Cd2WNbN4 (#187) was studied in TPSS, where its density of states within about 0.2 eV of the Fermi level equals 0.360 states/eV per atom.

Within HISS, CrAlF6 (#123) (ordered, space group P4/mmm, 33% unlike pairs) is found to have a calculated band gap of 5.53 eV.

Sc6Bi2SbTe3 (#12) (-4.5% (001) biaxial strain) was studied in PET-MAD-S 1.6 (machine-learned potential), where its volume equals 24.9 Å³ per atom.

Within GLLB-SC, ZrTi2GeO8 (Cm) (at 10 GPa) is found to have an electron effective mass of 1.39 electron masses.

Mn2TiS4 (#8) (-1.6% (001) biaxial strain) was studied in DFT-r2SCAN, where its lattice constant a equals 12.96 Å, its lattice constant b equals 3.482 Å, its lattice constant c equals 6.293 Å, its density equals 3.727 g/cm³, its mean distance to the nearest neighbour equals 2.448 Å and its shortest distance from S to its first shell of neighbours equals 2.390 Å.

Within DFT-HSE06, GeSiCSn (I212121) (+2% uniaxial strain along [010]) is found to have a calculated smallest direct gap of 1.465 eV, a hole mass (harmonic mean over directions) of 0.474 m_e, an energy relative to the unstrained cell of 3.471 meV/atom and a uniaxial stress, positive in tension of 3.174 GPa.

NaZrPO5 (#15) was studied in DFT (LDA), where its calculated smallest direct gap equals 4.102 eV.

Within DFT-PBEsol, HfZr2Rh3 (#71) is found to have a density of states within about 0.2 eV of the Fermi level of 0.477 states/eV per atom.

TaTi3P4 (C2) (at 4 GPa) was studied in DFT-PBEsol, where its density of states within about 0.2 eV of the Fermi level equals 0.908 states/eV per atom.

Cs2KGaF6 (Fm-3m) was studied in PET-OMat-S (machine-learned potential), where its longitudinal speed of sound in a polycrystal equals 3.562 km/s, its transverse speed of sound in a polycrystal equals 1.968 km/s and its elastic Debye temperature equals 243.9 K.

Within DFT-PBEsol, LiH3N3C3O3Cl (R3m) is found to have a volume of 11.7 Å³ per atom. In experiments on it, the volume is 11.57 Å³/atom (298 K, diffraction).

YFeGa (#129) (-1% (110) biaxial strain) was studied in DFT-PBEsol, where its reflectance at 589 nm equals 50.48 %, its refractive index at 589 nm equals 2.567, its extinction coefficient at 589 nm equals 2.830, its refractive index at 193 nm equals 1.498 and its extinction coefficient at 193 nm equals 1.821.

SnGe (#38) (under uniaxial strain of -1% in the [100] direction) was studied in DFT-r2SCAN (remark: doubtful), where its energy relative to the unstrained cell equals 0.471 meV/atom.

Ir4Cu5Al3 (#156) was studied in r2SCAN+rVV10, where its density of states within about 0.4 eV of the Fermi level equals 0.505 states/eV per atom.

Within OFR2, CrPt5P (P4/mmm) is found to have a magnetic moment of 0.47 μB per atom.

Within DFT-HSE06, AlBN2 (#160) (constrained to the GaBN2 lattice) is found to have a mean distance to the nearest neighbour of 1.663 Å and a mean distance from the Al site to its 4 nearest neighbours of 1.846 Å.